First-principles data

Formula, Space group, Case, Theory, Remark, Result, measured
orthorhombic CsPdIO₅, Imma, -, r2SCAN+rVV10, -, volumetric mass density 5.96 g/cm^3; ΔE vs. competing phases 85 meV per atom; cohesive energy per atom 3.40 eV/atom, -
rhombohedral K₃SbSe₃, R3c, -, HSE, -, calculated minimum direct energy gap 3.09 eV, -
Ba3Mg3Bi4, I-43d, -, r2SCAN+rVV10, -, magnetic moment 0.0 μB per atom, -
cubic NaTl₂BiF₆, Fm-3m, -, r²SCAN, -, mean atomic volume 18 A^3/atom, -
hexagonal GdIr₂, P6₃/mmc, -, r²SCAN, -, largest atomic magnetic moment 7.09 Bohr magnetons; saturation magnetisation μ_0M_s 1.52 T; Fermi-level spin polarization magnitude 12 %; magnetic energy difference ΔE = E_other − EFM (lowest-energy other order) 12 meV per magnetic atom, "GdIr2 (cubic Laves, Fd-3m): saturation moment per atom 2.28 μB"
orthorhombic GdAl₄, Imma, -, r²SCAN, -, volumetric mass density 4.63 g/cm^3; ΔE vs. competing phases 10 meV per atom; cohesive energy per atom 4.03 eV/atom; electronic density of states at the Fermi level N(EF) 0.23 per eV per atom, GdAl4 (phase not stated): density 4.568 g/cm³ (X-ray density)
orthorhombic MnCo₃, Pmmn, -, r²SCAN, -, largest atomic magnetic moment 3.38 Bohr magnetons; saturation magnetisation μ_0M_s 2.23 T; Fermi-level spin polarization magnitude 69 %; magnetic energy difference ΔE = E_other − EFM (lowest-energy other order) 56.5 meV per magnetic atom, "Co0.75Mn0.25 (alloy, Fm-3m): ordered moment 0.6 μB (for Co, average moment), saturation moment per atom 0.5 μB (magnetisation)"
tetragonal Ru₂NbO₆, P4₂/mnm, "double counting: following, kelvin: 600", "PBEsol+DMFT at 600 K, paramagnetic", -, "Eg (DMFT, paramagnetic) 0.0 eV; correlation-induced mass enhancement calculated with DMFT 1.9; linear specific-heat coefficient γ (DMFT, per f.u.) 29.4 mJ/(mol K²); largest screened local moment along one axis from paramagnetic DMFT 0.7 Bohr magnetons; largest instantaneous local magnetic moment along one axis from DMFT 1.61 Bohr magnetons", -
cubic Y₄PtCd, F-43m, -, r²SCAN, -, formation enthalpy -0.7 eV/atom, -
trigonal K₂NaRhCl₆, P-3m1, -, HSEsol, -, magnetic moment 0.0 μB per atom, -
tetragonal Mn₂VF₆, P4₂/m, -, r2SCAN+U, -, magnetic moment 0.0 μB per atom, -
NiB, P213, -, r²SCAN, -, volumetric mass density 7.25 g/cm^3; cohesive energy per atom 5.46 eV/atom; electronic density of states at the Fermi level N(EF) 0.22 per eV per atom, "NiB (orthorhombic, Cmcm): density 7.17 g/cm³ (theoretical density)"
cubic Ba₂HgSn, Fm-3m, -, r²SCAN, -, mean atomic volume 38 A^3/atom, -
monoclinic Ag₂ZrF₈, C2/m, -, r²SCAN, -, bulk modulus B 21 GPa, -
orthorhombic CsLu₃O₅, Pnma, -, r2SCANh, -, calculated minimum direct energy gap 5.04 eV; volumetric mass density 8.11 g/cm^3; ΔE vs. competing phases 23 meV per atom, -
orthorhombic Nb₂FeCoB₂, Pmc2₁, -, r²SCAN, -, mean atomic volume 11 A^3/atom, -
B3 BeSe, -, -, diffusion Monte Carlo on cohesion (with LDA's fixed nodes), -, diffusion Monte Carlo cohesive energy 3.97 eV/atom, "cohesive energy 725 kJ/mol, or 3.76 eV per atom (heats of formation)"
orthorhombic Zr₂AlSi, Amm2, -, GGA-PBE, -, magnetic moment 0.0 μB per atom, -
tetragonal PtO, -, -, r²SCAN, -, modulus of rigidity 45 GPa; modulus of elasticity in tension 127 GPa, -
orthorhombic Ti₄Nb₂HgSb, Pmmm, -, r²SCAN, -, formation enthalpy -0.2 eV/atom, -
KInSn2S6, C2/m, -, r2SCAN+rVV10, -, formation enthalpy -0.8 eV/atom, -
LuRhH3, P4/nmm, -, r²SCAN, -, volumetric mass density 9.87 g/cm^3; cohesive energy per atom 3.91 eV/atom; electronic density of states at the Fermi level N(EF) 0.216 per eV per atom, -
tetragonal K₂PbSnTe₄, I-42m, -, HSE, -, calculated minimum direct energy gap 1.82 eV, -
SrCa5P4, P-3m1, element: Sr, "PBEsol, harmonic", -, single-axis r.m.s. vibration amplitude of strontium at 298 K calculated with the PBEsol functional 0.116 Å, -
CaFe2O4, I-4, -, r2SCAN+U, -, largest atomic magnetic moment 3.72 Bohr magnetons; saturation magnetisation μ_0M_s 0.00 T; magnetic energy difference ΔE = E_other − EFM (lowest-energy other order) -284.7 meV per magnetic atom, "CaFe2O4 (Pnma): ordered moment 4 μB (for Fe, 4.2 K)"
orthorhombic CeNiC₂, Amm2, -, r²SCAN, -, mean atomic volume 13 A^3/atom, -
monoclinic NaZrO(AsO₄), C2/c, -, r2SCAN+rVV10, -, modulus of rigidity 41.1 GPa; modulus of elasticity in tension 104 GPa, -
orthorhombic Mn₄Pd₆Hg₅B₄, Immm, -, r²SCAN, the magnetic order is undecided, magnetic moment 0.0 μB per atom, -
orthorhombic ZrAs, Cmcm, -, GGA-PBE, -, magnetic moment 0.0 μB per atom, -
orthorhombic MgWO₄, Cmcm, -, HSE, -, calculated band gap 6.3 eV, "MgWO4 (wolframite, monoclinic, P2/c): band gap 4.06 eV"
monoclinic BeCrF₅, C2, -, r2SCAN+U, -, magnetic moment 0.0 μB per atom, -
trirutile MgSb₂O₆, -, -, HSE, -, calculated minimum direct energy gap 3.20 eV, "optical gap 4.3 eV (powder, optical)"